With HISS+SOC, we obtain for AgCuSc2Se4 (I-42m) (+1.5% uniaxial strain along [001]) a calculated smallest direct gap of 2.649 eV. With r²SCAN, we obtain for CdZn3S4 (R3m) (at 1.5 GPa) a calculated smallest direct gap of 2.139 eV. In the lab, Cd0.25Zn0.75S (alloy, P63mc) shows a band gap of 3.2 eV (film, optical absorption). With WC, we obtain for ordered Sc0.75In0.25N (Pm-3m) (-3% uniaxial strain along [111], other dimensions held) a calculated smallest direct gap of 0.488 eV. Calculations on BiNbO4 (Cm) with HSE yield a calculated smallest direct gap of 4.520 eV. In experiments on BiNbO4 (P-1), the optical gap is 3.36 eV (at an unstated temperature, by diffuse reflectance, on a polycrystal). With PBE0-1/3, we obtain for zincblende ZnSe (-3% uniaxial strain along [001]) a calculated smallest direct gap of 3.616 eV. Experiment gives unstrained ZnSe (F-43m) a band gap of 2.6 eV (0 K). Calculations on AlBN2 (P3m1) with BLYP yield a calculated smallest direct gap of 4.951 eV. Calculations on ordered Cd0.875Zn0.125Te (P3m1) with GGA-PBEsol yield a calculated smallest direct gap of 0.658 eV. With optB86b-vdW, we obtain for InGaAl4P2Sb4 (Cm) a calculated smallest direct gap of 0.703 eV. Calculations on W2Se3Te (P3m1) (-3% biaxial strain in the (0001) plane) with evGW0@r2SCAN yield a calculated smallest direct gap of 1.826 eV. With HSE, we obtain for wurtzite BeO (P63mc) a calculated smallest direct gap of 9.522 eV. Experiment gives it a band gap of 10.5 eV (wurtzite, approximate value). Calculations on Cs2Li2SeTe (P4mm) with MS-PBEl yield a calculated smallest direct gap of 2.852 eV. Calculations on Au3TaTe4 (P-43m) with GGA-PBEsol yield a calculated smallest direct gap of 1.327 eV. With HISS, we obtain for MgHg3ZnTe5 (R3m) a calculated smallest direct gap of 0.912 eV and a hole mass (harmonic mean over directions) of 0.169 m_e. Calculations on ZrSnPtS6 (P3m1) with optPBE-vdW yield a calculated smallest direct gap of 1.297 eV. With r²SCAN, we obtain for LaN (P63/mmc) a calculated smallest direct gap of 0.631 eV. With HSE, we obtain for BaSrBiI (R3m) a calculated smallest direct gap of 1.745 eV and a hole mass (harmonic mean over directions) of 0.496 m_e.